First-principles data

Formula & Space group & System & Method & Remark & Result & measured \\
\hline
strontium arsenide Sr₃As₂ & Immm, no. 71 & (010) face, 8.9 Å film & PET-OMAD-S (machine-learned potential) & - & γ_surf 0.38 J/m2 & - \\
Mg2 S5 Se1 Zn4 & Cm, no. 8 & indium dopant on a zinc site (In_Zn) (site 2 of 4), 1 in 12 & M06-SX & - & calculated largest energy gap near the Fermi level 2.211 eV; highest spin magnetic moment among all atomic sites 0.229 μ_B & - \\
Sc₁₀CoNi intermetallic & P1̄, no. 2 & - & OFR2 & doubtful: it includes the strain energy of another functional's geometry & mixing enthalpy with respect to C2/m Sc₅Co and C2/m Sc₅Ni -0.662 meV atom⁻¹ & - \\
(001) Ca8 N4 P1 surface & F4̄3m, no. 216 & 10.5 Å film & vdW-DF-C09 & - & electron affinity χ 0.91 eV & - \\
NdPtIn & P-62m & - & MACE-MPA-0 (machine-learned potential) & - & volume per atom 23.5 Å³/atom & - \\
tungsten telluride WTe₂ & P6̄m2, no. 187 & nanosheet, 2 layers & LDA+SOC & - & electron affinity χ 4.01 eV & - \\
bismuth indium selenide Bi₃InSe₆ & Cm, no. 8 & silicon dopant on a bismuth site (Si_Bi) (site 1 of 3), 1 in 9 & r2SCAN-L & - & calculated largest energy gap near the Fermi level 0.306 eV; calculated ε(lowest unoccupied) − ε(highest occupied) 0.306 eV & Bi1.5In0.5Se3 (alloy, R-3m): band gap 0.6 eV (film, optical) \\
As1 Bi1 Ca1 O6 & P312, no. 149 & - & MACE-MPA-0 (machine-learned potential) & - & volume per atom 13.6 Å³/atom & - \\
chalcopyrite MgSiP2 & I-42d & Rh substituting for Mg, 1 in 16 & DD-r2SCANH & doubtful & calculated largest energy gap near the Fermi level 0.956 eV; calculated ε(lowest unoccupied) − ε(highest occupied) 0.956 eV & undoped MgSiP2 (chalcopyrite, I-42d): band gap 2.03 eV \\
strontium titanium fluoride SrTiF₆ & Fm3̄m, no. 225 & - & PET-MAD-S 1.6 (machine-learned potential) & - & volume per atom 19.7 Å³/atom & - \\
ScMnRh₂ intermetallic & Fm3̄m, no. 225 & (110) face, 6.5 Å film & PBEsol+DMFT & - & maximum long-time d-shell magnetic moment in the paramagnetic phase 4.027 μ_B; instantaneous d-shell moment (maximum over sites) 4.115 μ_B & - \\
LaRuIn₄ intermetallic & Pmma, no. 51 & - & DFT (PBEsol) & without LO-TO splitting & ω_max(Γ) 253 1/cm & - \\